DFT results

With GGA-PBEsol, we obtain for Mg2GeSe4 in Fd-3m (at 1.5 GPa) a lowest optical phonon at the zone centre (negative if imaginary) of 49.16 cm⁻¹.
With r²SCAN, we obtain for Lu₂Al₂GaN₅ in R3̄m a static permittivity of 38.
Calculations on Sr₂MoWO₈ in I4̄ with HSE06 (remark: doubtful: it includes the strain energy of another functional's geometry) yield an energy of mixing from SrWO4 and SrMoO4 in the I41/a structure of 0.152 meV/atom.
Calculations on Mn₂NiPt₉ in P3̄m1 (+2.4% biaxial strain parallel to (0001), zero out-of-plane strain) with PBEsol+DMFT yield a calculated band gap of 0.0 eV.
Calculations on BiSb₃SeTe₅ in Pm with r2SCAN+D3(BJ) yield a lowest optical phonon at the zone centre (negative if imaginary) of 37.52 cm⁻¹.
Calculations on AgCuMnSiTe₄ in I4̄ with HSE06 yield an energy of formation of -0.3 eV/atom.
When BaCd2As2 (P-3m1) at ambient pressure is measured, the thermal conductivity is 2.83 W/(m K) (polycrystal, 295 K, laser flash). With r²SCAN, we obtain for CaAl2Si2-type BaCd₂As₂ (1 GPa) a lowest optical phonon at the zone centre (negative if imaginary) of 58.27 cm⁻¹, a mean lattice thermal conductivity at 300 K of 4.032 W/(m K), a lattice thermal conductivity across the c axis at 300 K of 4.383 W/(m K), a lattice thermal conductivity along the c axis at 300 K of 3.331 W/(m K) and a mean lattice thermal conductivity at 300 K with a single isotope of each element of 4.075 W/(m K).
With PET-OMat-S (machine-learned potential), we obtain for La₆InAgZn₄ in I4/mmm (-1.2% strain applied along the [001] axis) a volume of 28 Å³/atom.
Calculations on Nb3Mo in Fm-3m with PET-MAD-S 1.6 (machine-learned potential) yield a volume of 17 Å³/atom.
Calculations on As₂Se₃ in P3̄m1 ((0001) biaxial strain, ε = +1.6%) with optB86b-vdW (remark: without LO-TO splitting) yield a top optical phonon of 240 cm-1.
With r2SCAN+rVV10, we obtain for Nb₂MoZn in P4/mmm a calculated band gap of 0.0 eV.
Calculations on ω-Zr in P6/mmm with HSE06 yield a lowest optical phonon at the zone centre (negative if imaginary) of 109.2 cm⁻¹.